DFT results

DFT-r2SCAN run on LaNi2Al5 (space group Immm) finished: bulk modulus = 101 GPa
r2SCAN+U run on NiMo2O6 (space group P42/mnm) finished: bulk modulus = 202 GPa
r2SCAN+rVV10 run on Cs2KMg3P3 (space group P4/nmm) finished: bulk modulus = 30 GPa
DFT-r2SCAN run on zinc blende BeO finished: bulk modulus = 225 GPa [experiment: BeO (P63mc): bulk modulus = 224 GPa (polycrystal, 293 K)]
DFT-r2SCAN run on CuHgF8 (space group P-1) finished: bulk modulus = 19 GPa
r2SCAN+rVV10 run on MgSb4Te4 (space group P-3m1) finished: bulk modulus = 34 GPa
DFT-PBEsol run on TiCo2Be (space group Fm-3m) finished: bulk modulus = 210 GPa
DFT-r2SCAN run on Mn3Ni24Si5 (space group Pm-3m) finished: bulk modulus = 215 GPa
DFT-r2SCAN run on VBO4 (space group I41/amd) finished: bulk modulus = 280 GPa
DFT-r2SCAN run on La2Mn3ZnGe4 (space group P-4m2) finished: bulk modulus = 80 GPa
r2SCAN+U+rVV10 run on Ba4CdScRuMoO12 (space group Pmmn) finished: bulk modulus = 150 GPa
r2SCAN+rVV10 run on HgSe (space group Pnma) finished: bulk modulus = 23 GPa [experiment: HgSe (zinc blende, F-43m): bulk modulus = 51.6 GPa (high-pressure elastic constant measurement)]
DFT-r2SCAN run on In4C3PH11F12 (space group Cm) finished: bulk modulus = 43 GPa
DFT-r2SCAN run on Mn2BeAs2 (space group P42/nmc) finished: bulk modulus = 65 GPa
DFT-r2SCAN run on MgZr2Fe2 (space group P4/mbm) finished: bulk modulus = 92 GPa
DFT-r2SCAN run on post-perovskite MgSiO3 finished: bulk modulus = 225 GPa [experiment: bulk modulus = 205.4 GPa (post-perovskite, zero-pressure value from equation-of-state fit to high-pressure data, laser-heated diamond anvil cell)]